Simulation summary

Within PBE0, CdKSb [#129] ((001) biaxial strain, ε = +1%) is found to have a calculated band gap Eg of 0.00 eV.
Within DFT (LDA), Al5As6Ga [#25] (uniaxial [010] strain of -1%) is found to have a calculated band gap Eg of 1.28 eV.
LiO5Ta2 [#63] was studied in DFT (r2SCAN), where its calculated band gap Eg equals 0.00 eV.
InGa3As4 [R3m] was studied in PBE0+D3(BJ), where its calculated band gap Eg equals 1.05 eV. Measurements on In0.25Ga0.75As (alloy, F-43m) find a band gap of 1.18 eV (film, strained on GaAs, optical measurement).
Within DFT (PBEsol), BaLaO6PPb [#216] ((001) plane strained biaxially by +3%, remaining dimensions unchanged) is found to have a calculated band gap Eg of 2.54 eV.
Nb2O5 [#65] (uniaxial [100] strain of +2.4%) was studied in WC, where its calculated band gap Eg equals 1.26 eV. As measured, unstrained Nb2O5 (amorphous) has a band gap of 3.4 eV.
Within DFT (r2SCAN), Ti2Zr [#191] ((0001) biaxial strain, ε = +0.5%) is found to have a calculated band gap Eg of 0.00 eV.
Within PBE+D3(BJ), HgS [#154] is found to have a calculated band gap Eg of 1.09 eV. Experimentally, HgS (P3221) has a band gap of 2.0 eV.
B2 AlPd [#221] (at a pressure of 20 GPa) was studied in revPBE, where its calculated band gap Eg equals 0.00 eV.
GeSi6Sn5 [#8] (+2.25% [010]/[001] shear strain) was studied in DFT (LDA) (remark: doubtful: so small a gap may close between the k-points), where its calculated band gap Eg equals 0.05 eV.
A freestanding sheet of O6SSn3 (using the Pb3SO6 cell parameters) was studied in PBE0@PBE, where its calculated band gap Eg equals 3.75 eV.
Within PBE+D3(BJ), ordered ZnS0.5Se0.5 [#31] is found to have a calculated band gap Eg of 1.53 eV.